Simulation summary

At the DFT-PBEsol level, CsCl-type RbI (Pm-3m) (-2% biaxial strain in the (001) plane) shows a volume of 40 Å³ per atom. Measurements on unstrained RbI (Fm-3m) find a volume of 49.47 Å³/atom (diffraction).
At the r2SCAN+SOC level, Ti2SeS (Imm2, No. 44) (remark: doubtful) shows a density of states within about 0.2 eV of the Fermi level of 0.174 states/eV per atom.
At the GW (G₀W₀@PBE) level, ZnCdTe2 (P-4m2, No. 115) shows a computed smallest direct gap of 1.439 eV.
According to PBE0, WMo3Se8 (Pmm2, No. 25) (ε_biax = +0.75% in the (010) plane) has a computed smallest direct gap of 2.327 eV.
At the DFT-PBE level, PbCu2O2 (C2/c, No. 15) ((001)-plane biaxial strain: -2.25%, cell clamped out of plane) shows an energy relative to the unstrained cell of 7.679 meV/atom and a mean in-plane stress, positive in tension of -2.880 GPa.
According to DFT (r2SCAN), Al4In4P4Sb3As (R3m, No. 160) (ε_biax = -1% in the (0001) plane) has an energy relative to the unstrained cell of 2.344 meV/atom and a mean in-plane stress, positive in tension of -1.434 GPa.
At the DFT-PBEsol level, MnSc2Ba2O6 (I4/mmm, No. 139) shows a volume of 15 Å³ per atom.
According to LAK, MgGeNP (P3m1, No. 156) (uniaxial strain ε = -1% along [11-20]) has a hole mass (harmonic mean over directions) of 0.388 m_e.